Simulation summary

- BaPt₃Ga₂ (space group #191): PET-OMat-S (machine-learned potential) formation energy per atom -0.79 eV per atom
- Ag2B2SeTe3 (space group C2), +1.5% biaxial strain in the (001) plane: r2SCAN (remark: without LO-TO splitting) highest phonon wavenumber at q = 0 (without LO–TO splitting) 534 cm^-1
- Sr₂Fe₂OS₂Cl₂ (space group #139), -1% axial strain in the [001] direction: PBEsol min. optical phonon freq. at Γ (imag. as negative) -48.70 cm^-1
- Mg2CaBN3 (space group P63/mmc), -1% biaxial strain in the (0001) plane: MACE-MPA-0 (machine-learned potential) volume 14.2 Å³/atom
- HfMnCuRh (space group #216): HSE06 net magnetization 1.20 μB per atom
- Sr₂SiO₄ (space group #70): HSE06 (remark: without LO-TO splitting) highest phonon wavenumber at q = 0 (without LO–TO splitting) 907 cm^-1
- Cs₂BaMgI₂Br₄ (space group #139): MACE-MPA-0+D3(BJ) (machine-learned potential) formation energy per atom -1.99 eV per atom
- Sr2PbO4-type Cd₂SnO₄, [001]–[010] shear strain: +1.2%: CHGNet 0.3.0+D3(BJ) (machine-learned potential) (remark: without LO-TO splitting) highest phonon wavenumber at q = 0 (without LO–TO splitting) 541 cm^-1
- Al₃PAs₂ (space group #44): MN12-SX calculated band gap 2.19 eV
- MgK₂ZnF₆ (space group #225): PBEsol calculated lowest direct band-gap energy E_dir 5.572 eV
- NbCo₂Cu (space group #225), +1.5% isotropic strain within the (001) plane: PET-OMAD-S (machine-learned potential) (remark: without LO-TO splitting) highest phonon wavenumber at q = 0 (without LO–TO splitting) 238 cm^-1
- Be₂Cd₂SeS₃ (space group #6): PBEsol static dielectric constant κ 9.3
- CuC₂NH₂Br (space group #2): rev-vdW-DF2 calculated band gap 0.83 eV
- Ba₂Zn₄Al₂SiGe (space group #38), -2.25% axial strain in the [001] direction: PET-MAD-S 1.6 (machine-learned potential) (remark: without LO-TO splitting) highest phonon wavenumber at q = 0 (without LO–TO splitting) 349 cm^-1
- TiIrAl₅ (space group #123): PBEsol formation energy per atom -0.53 eV per atom
- B19 TiAu martensite, +1.5% isotropic strain within the (001) plane: LDA calculated band gap 0.00 eV
- SrO₂ (space group #63), +1% isotropic strain within the (001) plane: r2SCAN calculated band gap 2.95 eV
- LiCuGa₂Se₄ (space group #121): r2SCAN electron effective mass 0.15 m_e
- HfZrCu (space group #107): PBEsol elastic tensor component C13 100.9 GPa, elastic tensor component C33 167.1 GPa, elastic tensor component C44 73.27 GPa, direction-averaged Drude plasma frequency 3.853 eV, Drude ħω_p (ab-plane component) 4.008 eV, c-axis Drude plasma frequency 3.522 eV
- MgIn₂Cl₄ (space group #12): HSE06+BSE Eb^exc of the direct-exciton ground state 0.740 eV, EX (lowest bright state) 2.654 eV, index of refraction at 589 nm (excitons included) 2.521
- HHgCl3 (space group P-1): r²SCAN+D4 volume 25.1 Å³/atom
- Nb₂AuC (space group #166): WC DOS near EF (about ±0.2 eV) 0.510 states/eV per atom, average vF 4.712 10⁵ m/s
- SrCaLi₂HfSe₅ (space group #8): MACE-MPA-0+D3(BJ) (machine-learned potential) formation energy per atom -1.65 eV per atom
- ZnAl₂O₄ spinel, (110) biaxial strain, ε∥ = -3%, ε⊥ = 0: r2SCAN (remark: without LO-TO splitting) highest phonon wavenumber at q = 0 (without LO–TO splitting) 841 cm^-1; vs measured: unstrained ZnAl2O4 (Fd-3m): highest zone-centre phonon 758 cm⁻¹ (single crystal, Raman)